Simulation summary

PBE+D3(BJ) predicts that a neutral W vacancy in WMoS4 (space group P-6m2) (under +2% of biaxial strain in the (0001) plane, 24-atom cell) has a mean radial shift ⟨Δr⟩ of the defect's first neighbours (negative if inward) of 0.025 Å and a largest host-atom relaxation distance of 0.090 Å.

r²SCAN predicts that a neutral missing aluminum atom (V_Al) (site 2 of 3) in Al5GaP2As4 (space group Cm, #8) (36-atom simulation cell, with respect to the elemental phases) (remark: doubtful: it includes the strain energy of another functional's geometry) has a ΔE_f of 5.08 eV.

GGA-PBEsol predicts that Ge2ZrTiO8 (space group C222, #21) has a lattice parameter a of 5.312 Å, a length of lattice vector b of 9.957 Å and a unit-cell edge length c of 5.319 Å.

GGA-PBEsol gives HfMgCaGe2 (space group Cmmm, #65) a volume per atom of 20.2 Å3/atom.

HSE gives a (010)-oriented surface of Ge2Sc2SeTe4 (space group Cm, #8) (8.6 Å thin film) an ionisation energy of 5.24 eV.

PBE+D3 gives a (10-10)-oriented surface of MgCaS2 (space group R-3m, #166) (6.7 Å thin film) an ionisation energy of 5.09 eV.

vdW-DF2 gives a (110)-oriented surface of zinc-blende InP (space group F-43m, #216) (4.2 Å thin film) (remark: doubtful: it includes the strain energy of another functional's geometry) a surface formation energy of 0.50 J/m². In the lab, it shows a surface energy of 0.86 J/m² (single crystal, (110) face, indentation bend fracture).

GGA-PBEsol predicts that a (110)-oriented surface of MoTiN (space group I41md, #109) (5.9 Å thin film) has a mean nearest-neighbour (NN) spacing of 1.961 Å, a slab thickness between the outermost nuclei of 4.473 Å and a minimum interatomic distance of 1.861 Å.

GGA-PBEsol predicts that a (001) film of W2MoSi6 (about 10 Å thick ({100} on the underlying tetragonal axes), with Hf for the outermost W) (remark: doubtful) has a vacuum work function of 4.38 eV.

DFT-LDA gives substitutional arsenic on the germanium site (As_Ge) (site 3 of 4) in Ge2Si5 (space group Cm, #8) (doped with 12.5% arsenic) a calculated maximum gap around the Fermi energy of 0.370 eV and a calculated HOMO-LUMO gap of 0.000 eV.

GGA-PBEsol gives a two-dimensional (2D) nanosheet of alpha-GeSe (2 layers thick) an E_vac − E_CBM of 3.62 eV. In the lab, GeSe (Pnma) shows an electron affinity of 4.27 eV (ionisation energy less the band gap).

DFT-LDA gives a (11-20)-oriented surface of ZnCdMgO3 (space group P3m1, #156) (9.4 Å thin film) an E_vac − E_CBM of 4.76 eV.